With r²SCAN, we obtain for AsCl5 (Pmmn) a density of 2.33 g/cm³, an energy above competing phases of 17 meV/atom and a cohesive energy of 2.14 eV/atom.
Calculations on BeNaP (P2_13) with HSE yield a calculated least direct gap of 2.31 eV.
Calculations on Cs2LiNdF6 (Fm-3m) with GGA-PBE yield a density of 4.69 g/cm³ and an energy above competing phases of 25 meV/atom.
With r²SCAN, we obtain for Ga9Gd2Os2Ru3 (I4/mmm) a net magnetic moment of 0.00 μB per atom.
With r²SCAN, we obtain for PaRh2Ga (P63/mmc) a formation energy of -0.87 eV per atom.
With r2SCAN+rVV10, we obtain for KAgPdF6 (I-4) a volume of 16.0 Å³ per atom.
With r²SCAN, we obtain for CsOs(PO4)2 (P-3) a net magnetic moment of 0.00 μB per atom.
Calculations on Cl3Gd2N (C2/c) with GGA-PBE yield a density of 5.24 g/cm³, an energy above competing phases of 8 meV/atom and a cohesive energy of 4.97 eV/atom.
Calculations on Cl4Cu2Zn (I-42m) with HSE yield a calculated band gap of 3.18 eV.
Calculations on IrNiW (Ama2) with r²SCAN yield a volume of 13.5 Å³ per atom.
Calculations on Cu5Mn4O8 (C2/m) with r²SCAN (remark: the magnetic order is undecided) yield a largest atomic moment of 3.52 μB, a magnetisation of 0.00 T, a size of the spin polarisation at Fermi level of 0.0 % and a lead of parallel spins over the best other order of -12.3 meV per magnetic atom.
With r2SCAN+rVV10, we obtain for F2IrO2 (P2_1/c) a density of 7.57 g/cm³, a cohesive energy of 4.11 eV/atom and a states at Fermi level of 0.152 per eV per atom.
Calculations on O6RuSr2V (Fm-3m) with r²SCAN yield a largest atomic moment of 0.93 μB, a magnetisation of 0.10 T and a size of the spin polarisation at Fermi level of 100 %.
In the lab, NaSb (P21/c) shows a volume of 29.80 Å³/atom (diffraction). With GGA-PBE, we obtain for NaSb (P2_1/c) a volume of 30.5 Å³ per atom.
Calculations on Ba2IrCl (R-3m) with r2SCAN+rVV10 yield a net magnetic moment of 0.00 μB per atom.
Calculations on BaO7U2 (I4_1/amd) with PET-OMat, quasi-harmonic to first order (on a structure that the potential relaxed and DFT didn't) yield a mean linear thermal expansion at 300 K by a learned potential of 14.3 10⁻⁶/K, a mean Grüneisen parameter at 300 K by a learned potential of 1.31, a thermal expansion along a at 300 K by a learned potential of 4.8 10⁻⁶/K, a thermal expansion along b at 300 K by a learned potential of 4.8 10⁻⁶/K and a thermal expansion along c at 300 K by a learned potential of 33.2 10⁻⁶/K.